First-principles data

formula & space group & system & experiment & theory & remark & result \\
\hline
SnGe$_2$Si$_3$N$_8$ & C2, No. 5 & substitutional In impurity at the Si site (site 1 of 2), 1 in every 6 substituted & - & DFT-LDA & doubtful: it includes the strain energy of another functional's geometry & energy of substitution 4.72 eV \\
W$_2$Se$_3$Te & - & atomically thin sheet & - & GGA-PBEsol & doubtful & electron affinity χ 3.33 eV \\
PdCdO$_2$ & Pmna, No. 53 & (110) facet, thickness t = 3.5 Å & - & HSEsol & - & calculated minimum direct energy gap 1.918 eV \\
In$_5$As$_4$Sb & I$\bar{4}$m2, No. 119 & (100) facet, thickness t = 4.4 Å & - & PBE+D3 & - & electron affinity χ 3.47 eV \\
Ni$_3$PtGeSi$_3$ & Pm, No. 6 & - & - & PET-OMat-S (machine-learned potential) & - & bulk modulus 157 GPa \\
In$_4$Sb$_3$P & P$\bar{4}$3m, No. 215 & - & - & GGA-PBE & - & lattice constant a 6.466 angstrom \\
BiSbTe$_3$ & R3m, No. 160 & substitutional Zn impurity at the Sb site, 1 in every 7 substituted & - & PBE+D3(BJ) & - & energy of substitution 0.30 eV \\
ZrSeTe & P3m1, No. 156 & atomically thin sheet, 1-layer slab & - & optB88-vdW & doubtful & vacuum work function 5.02 eV \\
Pt$_3$IrSi$_4$ & Pm, No. 6 & substitutional Zn impurity at the Si site (site 4 of 4), 1 in every 16 substituted & - & r²SCAN & - & N(E) within ~0.4 eV of E$_F$ 0.205 states/eV per atom \\
beta-tin Si & I41/amd & (110) surface, 6.8 Å film & Si (Fd-3m): surface energy = 1.81 J/m² (single crystal, (110) face, double cantilever beam) & GGA-PBE & - & surface energy σ 1.12 J/m2 \\
Hf5CN4 & I4/m & neutral N interstitial, 30-atom cell & - & GGA-PBE & - & N(E) within ~0.4 eV of E$_F$ 0.222 states/eV per atom \\
SnSi & P1 & - & - & DFT-LDA & - & N(E) within ~0.4 eV of E$_F$ 0.151 states/eV per atom \\
Al$_2$PAs & P3m1, No. 156 & (11$\bar{2}$0) facet, thickness t = 9.9 Å & - & GGA-PBE & - & calculated minimum direct energy gap 1.842 eV \\
Zr3Co2Ni2Si5 & Pmm2 & - & - & RPBE & doubtful: the average over energy may be far from the value at the Fermi level itself, and can even change the other way & N(E) within ~0.4 eV of E$_F$ 0.385 states/eV per atom \\
BSbO$_4$ & I$\bar{4}$, No. 82 & (100) facet, thickness t = 4.8 Å & - & r²SCAN & - & surface energy σ 1.16 J/m2 \\
In2GaAlN4 & Cm & - & - & GGA-PBE & - & lattice constant a 12.36 angstrom; lattice parameter b 3.361 angstrom; unit-cell edge length c 5.865 angstrom; ρ 5.886 g cm⁻³; mean nearest-neighbor separation 1.989 angstrom; interaxial angle β in the conventional cell 117.7 degrees \\
beryllium bromide & P3$_1$21, No. 152 & neutral Br interstitial, 27 atoms per supercell & - & PBEsol0 & - & calculated widest DOS gap near the Fermi level E$_F$ 3.534 eV; calculated HOMO-LUMO energy gap ΔE$_{HL}$ 2.428 eV; cell spin magnetic moment 1 Bohr magnetons; highest spin magnetic moment among all atomic sites 0.366 Bohr magnetons \\
BiSb$_3$Se$_4$Te$_2$ & - & neutral Se monovacancy (site 3 of 4) in a sheet, 20 atoms per supercell & - & GGA-PBEsol & - & ionisation energy 5.06 eV \\
MoWSi$_4$ & - & thin (010)-oriented layer, ~8 Å thick ({001} of the parent tetragonal lattice) & - & RPBE & - & vacuum work function 4.34 eV \\
BeAuSb & P6$_3$mc, No. 186 & - & - & GGA-PBE & - & N(E) within ~0.2 eV of E$_F$ 0.127 states/eV per atom \\
monoclinic ZrO2 & P21/c & (010) surface, 5.2 Å film & bulk ZrO2 (monoclinic, P21/c): smallest direct gap = 5.3 eV (electron energy loss spectroscopy) & HSE06@PBE & - & calculated minimum direct energy gap 3.696 eV \\
Cd$_2$SeS & Pmn2$_1$, No. 31 & (100) facet, thickness t = 8.6 Å & - & revTPSS & - & ionisation energy 5.89 eV \\
cubic gallium nitride & - & - & C11 = 285 GPa (4.7 K, picosecond acoustics); GaN (F-43m): Young's modulus = 293 GPa (film, Berkovich nanoindentation), C12 = 149 GPa (film, 515 nm, 295 K, surface Brillouin scattering), C44 = 157.7 GPa (film, 515 nm, 295 K, surface Brillouin scattering); GaN (P63mc): Poisson's ratio = 0.183 (298 K); GaN (wurtzite, P63mc): shear modulus = 121 GPa (single crystal, indentation) & rev-vdW-DF2 & - & Voigt–Reuss–Hill shear modulus 100.9 GPa; Hill-averaged Young's modulus 253.4 GPa; c$_{11}$ 251.9 GPa; c$_{12}$ 133.5 GPa; c$_{44}$ 144.1 GPa; ν$_{VRH}$ 0.256 \\
SnGeSi$_2$O$_8$ & P1, No. 1 & substitutional B impurity at the Si site (site 2 of 2), 1 in every 4 substituted & - & mBJ & doubtful & calculated widest DOS gap near the Fermi level E$_F$ 3.146 eV \\